formula  symmetry  case  theory  remark  result  observed
Al1 Ca4 Ga3 O10  C2, #5  -  DFT-r2SCAN  -  electron effective mass 0.39 m_0  -
In6 Sn1 (10-10)  R-3, #148  slab thickness = 8.1 Å  DFT-HSE06  doubtful  work function Φ 3.91 eV  -
F6 In1 Pt1  C2/m, #12  Zn_In, 1 out of 4  rVV10  -  substitutional energy 0.51 eV  -
Ga2 In2 S3 Se3  C2, #5  neutral Va_Se (site 1 of 2), 30-atom host supercell, chemical potentials taken from the elemental phases  DFT (LDA)  doubtful: it includes the strain energy of another functional's geometry  defect formation enthalpy ΔH_f 2.12 eV  -
In1 Pt3 Rh1  Cmcm, #63  -  DFT-HSE06  -  computed bandgap energy 0.00 eV  -
Sr2SnO4 (distrontium stannate)  P4_2/ncm, #138  Pd_Sn, 1 out of 4  DFT-HSE06  -  computed widest gap in the density of states around E_F 2.614 eV; computed energy gap between occupied and unoccupied states 2.614 eV  undoped Sr2SnO4 (Cmce): optical gap = 4.6 eV (roughly, at an unstated temperature, by optical absorption)
TiVMoCo  F-43m  (110) surface, 8.4 Å film  DFT-HSE06  -  work function Φ 4.62 eV  -
Co2 Fe1 W1  P4/mmm, #123  Mo_W, 1 out of 8  optB88-vdW  doubtful: it includes the strain energy of another functional's geometry  substitutional energy 0.14 eV  -
N4 Si2 Sn1  Pm, #6  Sb_Si (site 3 of 4), 1 out of 8  DFT-r2SCAN  -  computed widest gap in the density of states around E_F 0.641 eV; computed energy gap between occupied and unoccupied states 0.618 eV  -
Ag1 Pd1 Zr1  P6_3/mmc, #194  neutral Pd_Zr, calculated in a cell of 36 atoms  DFT-PBEsol  -  N(E) within ~0.4 eV of E_F 0.672 states/eV per atom  -
As2Se3 (arsenic(III) selenide)  C2/m, #12  2D slab, thickness 1 layer  r2SCAN+D3(BJ)  -  electron affinity 4.34 eV  -
Fr1 I3 Zn1 (010)  Cmc2_1, #36  slab thickness = 22.1 Å  DFT-r2SCAN  -  surface energy 0.07 J m-2  -
Co1 Sc5 Zn4  P4/mmm, #123  -  DFT-r2SCAN  -  a-axis lattice constant 3.283 Å; length of lattice vector c 16.62 Å  -
Cd1 Hg6 S6 Se1  Imm2, #44  -  Stillinger-Weber (force field)  -  mean atomic volume 25.5 A^3/atom  -
Be2 Mg1 P2 (10-11)  P-3m1, #164  slab thickness = 14.0 Å  DFT-HSE06  -  avg. NN distance r_NN 2.258 Å; vertical distance between the film's topmost and bottommost nuclei 12.08 Å; shortest nearest-neighbor distance 2.082 Å  -
Co2 Ni2 Pd1  -  (10-11)-oriented slab, roughly 9 angstroms thick, using the ordered phase's crystallographic axes, outermost palladium atoms replaced by copper  DFT-PBEsol  -  net magnetization 0.98 Bohr magnetons per atom  -
Ba2 Pt1 Si1  Amm2, #38  Zn_Si, 1 out of 8  DFT-HSE06  -  substitutional energy 1.02 eV  -
Ca2 O4 Zr1 (010)  Pbam, #55  slab thickness = 19.6 Å  DFT-PBEsol  -  E_vac − E_VBM 4.94 eV  -
ZrTiSe6  P-1  -  GFN1-xTB (tight binding)  doubtful: it includes the strain energy of another functional's geometry  ΔH_mix relative to ZrSe3 (P21/m) and TiSe3 (P21/m) -24.34 meV per atom  -
trigonal BaSi2  P-3m1  neutral K interstitial, 54-atom cell  DFT-r2SCAN  doubtful: the cells may differ in a second way, such as a distortion that only some of them made, so their differences needn't come from the stated change  largest displacement magnitude among host-lattice atoms 0.850 Å  -
Al1 Co8 Ga4 Mn3  Pm-3m, #221  -  DFT-HSE06  -  net magnetization 1.29 Bohr magnetons per atom  -
Ti3Al (trititanium aluminide)  P6_3/mmc, #194  Cd_Ti, 1 out of 18  DFT-PBEsol  -  substitutional energy 0.74 eV  -
FeSi-type ruthenium monosilicide  -  -  DFT-HSE06  -  computed widest gap in the density of states around E_F 0.781 eV; computed energy gap between occupied and unoccupied states 0.781 eV  band gap = 0.31 eV (activated resistivity)
Hf1 Se3 Te3 Zr2  -  2D slab  optB88-vdW  -  N(E) within ~0.4 eV of E_F 0.194 states/eV per atom  -